Computed values

With SevenNet-l3i5 (machine-learned potential), we obtain for Al3PAs2 [I-4m2] (remark: without LO-TO splitting) a highest optical phonon frequency at Γ of 411 1/cm. With DFT (PBEsol), we obtain for a sheet of GeSSe (remark: doubtful) a valence band maximum below the vacuum level of 5.92 eV. With DFT (PBE), we obtain for Co4AlSiO8 [F-43m] (+1.2% strain applied along the [111] axis) an a-axis lattice constant of 8.227 Å, a ρ of 4.996 g/cc, an average nearest-neighbor distance of 1.812 Å, a minimum first-shell distance around O of 1.677 Å, a first-shell O bond distance (max.) of 1.783 Å and a mean lateral strain ε_lat of -0.394 %. Calculations on orthorhombic platinum silicide [Pnma] ((001) biaxial strain, ε = -4.5%) with RPBE yield a calculated energy band gap of 0.00 eV. In experiments on unstrained PtSi (B31, Pnma), the band gap is 0 eV (a metal, no gap). With DFT-LDA, we obtain for ordered CdS0.5Se0.5 [P4/nmm] an atomic volume of 20.5 Å3/atom. With MACE-MPA-0 (machine-learned potential), we obtain for MnFe2 [C2/m] (-1.5% strain applied along the [100] axis) (remark: doubtful) an E_strain of 1.532 meV atom⁻¹ and a uniaxial stress σ (positive in tension) of -3.075 GPa. Calculations on GaB3SbN3 [R3m] with DFT (PBEsol) yield an atomic volume of 14.8 Å3/atom. With hybrid DFT (HSE06), we obtain for niobium phosphide [I41md] (-2% strain applied along the [110] axis) (remark: doubtful: the step to a band edge, which was taken from another method's bands, may not hold here) a calculated energy band gap of 0.00 eV. Measurements on unstrained NbP (I41md) find a band gap of 0 eV (a metal, no gap). Calculations on Ta3Fe2NiC [Fd-3m] with DFT (PBE) yield a max. atomic spin moment ms of 0.900 μB. With MACE-MPA-0 (machine-learned potential), we obtain for ordered Bi2PTe2.5Se0.5 [P3m1] ((10-10) biaxial strain, ε = -1%) an E_strain of 0.650 meV atom⁻¹ and a mean in-plane stress (negative in compression) of -0.357 GPa. Calculations on SrLa [Pm-3m] with PET-MAD-S 1.6 (machine-learned potential) yield a formation energy of 0.15 eV/atom. With MACE-MPA-0 (machine-learned potential), we obtain for a sheet of GeTaVS6 a formation energy of -0.69 eV/atom. Calculations on ordered Mg2Sn0.5Si0.5O4 [C2/m] with DFT (r2SCAN) yield an electron effective mass m* of 0.35 mₑ. With DFT (PBE), we obtain for TlGa2P3 [I-4m2] a θD from elastic constants of 319.0 K. With PBE+D3(BJ), we obtain for WMoO4 [Cm] (at 1.5 GPa) (remark: without LO-TO splitting) a highest optical phonon frequency at Γ of 716 1/cm. With AM05, we obtain for ordered inverse spinel magnesium orthotitanate ((001) biaxial strain, ε = -4.5%) (remark: doubtful) a hole eff. mass (directional harmonic avg.) of 1.849 mₑ.